Calculated properties

tetragonal Nb5TaIr2 (P-4m2, #115) by r²SCAN -> electron-phonon resistivity at 300 K 27 μΩ-cm
triclinic AlGaP2Te6Se2 (P1, #1) by GGA-PBEsol -> atomic volume 30 Å³/atom
WTi5C3N3 (P4mm) by r²SCAN -> E_f -1.3 eV per atom
TaCo2Al (Fm-3m), -2.25% biaxial strain in the (001) plane by r2SCAN+rVV10 -> average DOS within approximately ±0.2 eV of the Fermi level 0.204 states/eV per atom, avg. Fermi velocity v_F 4.741 10⁵ m/s, electron spin polarization in an energy window around E_F 100 %, maximum spin magnetic moment on a single atom 1.143 μB, strain energy 14.44 meV atom⁻¹, mean in-plane stress (negative in compression) -8.029 GPa [measured: unstrained TaCo2Al (Fm-3m): ordered moment = 0.75 μB (for Co)]
rhombohedral H4SnNI3 (R3, #146) by MACE-MPA-0 (machine-learned potential) -> softest optical mode frequency at q = 0 (negative if unstable) 34.39 cm⁻¹
cubic W2ZnS4 (Fd-3m, #227) by GGA-PBEsol -> Hill-averaged Poisson ratio 0.400, isotropic aggregate V_P 4.697 km/s, polycrystalline transverse sound velocity 1.921 km/s, θ_D from the mean sound velocity 249.8 K
hexagonal EuAgBi (P63mc, #186) by r²SCAN -> atomic volume 28 Å³/atom [measured: EuAgBi (P63/mmc): volume = 27.94 Å³/atom (diffraction)]
rhombohedral BaCuAl2 (R-3m, #166) by r2SCAN-L -> average DOS within approximately ±0.2 eV of the Fermi level 0.764 states/eV per atom, avg. Fermi velocity v_F 4.196 10⁵ m/s
hexagonal YNiAs (P-6m2, #187) by GGA-PBEsol -> atomic volume 18 Å³/atom
tetragonal ZrNbAs (I4/mmm, #139), +1.6% (001) biaxial strain by GGA-PBEsol -> average DOS within approximately ±0.2 eV of the Fermi level 0.525 states/eV per atom, strain energy 8.503 meV atom⁻¹, mean in-plane stress (negative in compression) 4.687 GPa
triclinic BaSr2Ga3 (P-1, #2) by SOGGA11 (remark: doubtful) -> BaGa–SrGa mixing energy (R-3m endmembers as reference) 3.011 meV atom⁻¹
tetragonal TiNbGa2As2 (P4mm, #99) by SevenNet-0 (machine-learned potential) -> polycrystalline shear modulus in the Voigt-Reuss-Hill approximation 45.91 GPa, aggregate Young's modulus Y (VRH) 123.5 GPa, single-crystal elastic constant C11 180.7 GPa, single-crystal elastic constant C12 128.8 GPa, single-crystal elastic constant C13 89.00 GPa, single-crystal elastic constant C33 220.0 GPa